Computed values

| Crystal | Symmetry | observed | Functional | Average volume per atom [Å³/atom] |
|---|---|---|---|---|
| Ca2Pd2Cd | Immm | - | r²SCAN+rVV10 | 22.3 |
| Hf2SnB3 | P-6m2 | - | r2SCAN | 13.1 |
| Cs3AlF6 | Fm-3m | volume = 20.26 Å³/atom (diffraction) | HSE06 | 20.3 |
| BaSn2 | P-3m1 | volume = 34.65 Å³/atom (293 K, diffraction) | r2SCAN | 35.9 |
| Y2C electride | R-3m | volume = 22.71 Å³/atom (diffraction) | r2SCAN | 23.2 |
| B2 YCd | Pm-3m | volume = 25.72 Å³/atom (diffraction) | r2SCAN | 26.1 |
| bismoclite (BiOCl) | - | volume = 18.49 Å³/atom (293 K, diffraction) | r2SCAN | 19.2 |
| CuAlGe2As4 | I-4 | - | r2SCAN | 22.1 |